Calculated properties

r2SCAN run on monoclinic Lu1 O4 V1 (C2/c, No. 15), iridium at the vanadium position, 1 in 4 finished: calculated widest gap in the density of states around EF = 0.625 eV, calculated highest occupied to lowest unoccupied eigenvalue gap = 0.625 eV; vs lab value: undoped Lu1 O4 V1 (I41/amd): band gap 3.79 eV (normal-incidence reflectance maximum)
HSE06 run on Sn2Si5CGe6 (P1), Al substituting for Sn (site 1 of 2), 1 in 6 finished: calculated widest gap in the density of states around EF = 0.808 eV, calculated highest occupied to lowest unoccupied eigenvalue gap = 0.000 eV
HSE06 run on Pb3O4 (P42/mbc), Si substituting for Pb (6-fold site), 1 in 12 finished: calculated widest gap in the density of states around EF = 1.954 eV, calculated highest occupied to lowest unoccupied eigenvalue gap = 1.954 eV; vs lab value: undoped Pb3O4 (red lead, P42/mbc): band gap 2.14 eV
DD-r2SCANH run on rhombohedral C3 N6 Sc2 (R-3c, No. 167), lead at the scandium position, 1 in 8 finished: calculated widest gap in the density of states around EF = 2.888 eV, calculated highest occupied to lowest unoccupied eigenvalue gap = 1.347 eV, net spin magnetic moment per cell = 1 μ_B, largest on-site spin moment = 0.187 μ_B
HSEsol run on MgV2ZrO6 (R3), neutral F interstitial, 40-atom cell (remark: doubtful: the result may owe much to the strain of another method's geometry) finished: calculated widest gap in the density of states around EF = 1.067 eV, calculated highest occupied to lowest unoccupied eigenvalue gap = 0.623 eV
B3PW91 run on rhombohedral In1 Se2 Y1 (R-3m, No. 166), neutral selenium vacancy, 28-atom cell finished: calculated widest gap in the density of states around EF = 1.617 eV, calculated highest occupied to lowest unoccupied eigenvalue gap = 1.617 eV
DD-r2SCANH run on monoclinic C1 Cs2 O3 (P21/c, No. 14), neutral oxygen vacancy (site 2 of 3), 24-atom cell finished: calculated widest gap in the density of states around EF = 4.814 eV, calculated highest occupied to lowest unoccupied eigenvalue gap = 4.814 eV
HSE06 run on 8H-SiC (P63mc), Pd substituting for Si (site 1 of 4), 3.12% Pd (remark: doubtful: a hybrid seldom loses a moment, so this one has probably kept a false state from its start) finished: calculated widest gap in the density of states around EF = 0.747 eV, net spin magnetic moment per cell = 0.000 μ_B, largest on-site spin moment = 0.000 μ_B; vs lab value: undoped SiC (8H, P63mc): band gap 2.86 eV (indirect, exciton gap)